A15 SnNb3 [Pm-3n, No. 223] | rev-vdW-DF2 | mean atomic volume 18.5 Å³ per atom; vs expt.: volume 18.33 Å³/atom (diffraction)
xenotime YPO4 [I41/amd] | B3LYP (remark: the highest polar mode's) | transverse optical phonon frequency at the Γ point 1046 cm⁻¹